CdHgAsBr in R3m, -3.6% uniaxial strain along [0001] by r²SCAN → volume 31.1 Å³ per atom
LaHF in F-43m, at 12 GPa by r²SCAN → volume 14.3 Å³ per atom
ZnSnAs2 in R3m by LDA → volume 24.2 Å³ per atom [measured: ZnSnAs2 (I-42d): volume 25.04 Å³/atom (diffraction)]
ZrO2 in Pca21, -1.2% uniaxial strain along [100] by MACE-MPA-0 (machine-learned potential) → volume 11.7 Å³ per atom [measured: unstrained ZrO2 (Pca21): volume 11.28 Å³/atom (diffraction)]
rhombohedral Bi, -1.5% biaxial strain in the (0001) plane by LDA → volume 33.0 Å³ per atom [measured: unstrained Bi (R-3m): volume 34.99 Å³/atom (4 K, diffraction)]
In2AlGaSb4 in R3m by PET-OMat-S (machine-learned potential) → volume 33.3 Å³ per atom
Fe6CoNi in P4/mmm by PBE → volume 11.6 Å³ per atom
CsCl-type MgPd in Pm-3m, +2% uniaxial strain along [001] by r²SCAN → volume 15.6 Å³ per atom [measured: unstrained MgPd (Pm-3m): volume 15.78 Å³/atom (diffraction)]
Ge2SbAuTe5 in P3m1 by PBE → volume 28.1 Å³ per atom
Cd2Zn3S4Se in R3m, -2.4% biaxial strain in the (0001) plane by PBEsol → volume 21.3 Å³ per atom
TaNiGe2 in I4/mmm by rev-vdW-DF2 → volume 14.9 Å³ per atom
Mg4ZnS5 in I4/m by MACE-MPA-0 (machine-learned potential) → volume 17.5 Å³ per atom
MoC2 in P6_222 by PBEsol → volume 8.5 Å³ per atom
tetragonal WSi2 in I4/mmm, -1.5% uniaxial strain along [100] by PET-OMAD-S (machine-learned potential) → volume 13.3 Å³ per atom [measured: unstrained WSi2 (I4/mmm): volume 13.48 Å³/atom (diffraction)]
SbAl5P3As3 in Cm by PET-MAD-S 1.6 (machine-learned potential) → volume 22.4 Å³ per atom
HfZr2SiO8 in Amm2 by PBE → volume 11.1 Å³ per atom
tetragonal BaTiO3, -1% biaxial strain in the (100) plane by PBEsol → volume 12.5 Å³ per atom [measured: unstrained BaTiO3 (P4mm): volume 12.81 Å³/atom (298 K, diffraction)]
HfSn3S3Se5 in Pm by PBE+D3(BJ) → volume 24.3 Å³ per atom
graphite (C) in P63/mmc by rev-vdW-DF2 → volume 8.7 Å³ per atom [measured: volume 8.82 Å³/atom (diffraction)]
Ba3WS6 in Fm-3m, at 1.5 GPa by PET-OMAD-S (machine-learned potential) → volume 27.6 Å³ per atom
14H-SiC by PET-OMAD-S (machine-learned potential) → volume 10.3 Å³ per atom [measured: volume 10.35 Å³/atom (diffraction)]
Ga3AlAs4 in P3m1 by PBEsol+D3 → volume 22.6 Å³ per atom
β-HgS in F-43m by LAK → volume 27.6 Å³ per atom [measured: volume 25.05 Å³/atom (diffraction)]
NiAu in P4/mmm, spins alternating (100) planes by PBE → volume 14.3 Å³ per atom